Calculated properties

When YAl7N8 (P3m1, no. 156) is calculated with MS2, the calculated lowest direct band-gap energy E_dir is 2.882 eV. When WSiC2 (P3m1, no. 156) (shear strain of +3% between the [1-100] and [0001] directions) is calculated with DFT (PBEsol), the average nearest-neighbor distance is 1.932 Å, the minimum first-shell coordination distance d_min of Si is 1.882 Å and the longest Si bond length in the first coordination shell is 1.928 Å. When Sn4SSe5Te2 (P3m1, no. 156) is calculated with PBE+D3, the D(E) averaged from about 0.4 eV below to about 0.4 eV above E_F is 0.270 states/eV per atom. When Sn2CGe (P-4m2, no. 115) is calculated with DFT (PBEsol), the bulk modulus K is 78 GPa. We ran DFT (LDA) on KLaTi2O6 (P4/mmm, no. 123) (-3% [100] uniaxial strain) and found that its calculated lowest direct band-gap energy E_dir is 2.024 eV. We ran DFT (r2SCAN) on ordered GaAs0.25Sb0.75 (Fmm2, no. 42) and found that its mass density is 5.483 g/cm3, its average nearest-neighbor distance is 2.546 Å, its a-axis lattice constant is 8.515 Å, its lattice parameter b is 8.522 Å and its length of lattice vector c is 12.01 Å. We ran DFT (PBEsol) on W2MoO9 (Cmmm, no. 65) (-1.5% isotropic strain within the (001) plane) and found that its volume is 15 Å^3/atom. When Ba2H3NO6 (P-62m) (on the lattice of Sr2H3NO6) is calculated with DFT (LDA), the hole effective mass (harmonic mean over directions) is 1.073 m_e. We ran PET-OMat-S (machine-learned potential) on a free-standing 2D crystal of ordered Hf0.5Ti0.5S2 (ε_biax = +1% in plane) and found that its E_strain is 2.104 meV atom⁻¹ and its avg. in-plane σ_2D (tension > 0) is 0.911 N/m. We ran r2SCAN+D3(BJ) on ZrPtSi (Pnma) (+3% biaxial strain in the (001) plane) (remark: without LO-TO splitting) and found that its highest Γ-point phonon frequency is 378 cm⁻¹. When BiTeCl (P63mc, no. 186) (+0.75% [0001] uniaxial strain) is calculated with r2SCAN+SOC, the electron band mass is 0.49 m_e. Experimentally, BiTeCl (P63mc) has an electron mass of 0.2 m_e (doped, in the basal plane, Shubnikov-de Haas oscillations). When CaLaAuSi3 (Amm2) (-0.75% biaxial strain in the (001) plane) is calculated with DFT (LDA) (remark: doubtful), the D(E) averaged from about 0.4 eV below to about 0.4 eV above E_F is 0.434 states/eV per atom and the E_strain is 1.128 meV atom⁻¹. When In3SbP2 (Cc, no. 9) is calculated with MACE-MPA-0+D3(BJ) (machine-learned potential), the volume is 28 Å^3/atom. When ordered GaP0.5Sb0.5 (R3m, no. 160) (in the unit cell of Ga2PAs) is calculated with DFT (PBE), the average nearest-neighbor distance is 2.370 Å and the mean Sb-site bond distance (CN = 4) is 2.523 Å. We ran DFT (PBE) on CrTeMoO9 (Amm2, no. 38) and found that its volume is 14 Å^3/atom. When ZrTi3NbN5 (I4mm, no. 107) (biaxially strained by +3% in the (001) plane, cell otherwise fixed) is calculated with PW91, the D(E) averaged from about 0.2 eV below to about 0.2 eV above E_F is 0.479 states/eV per atom.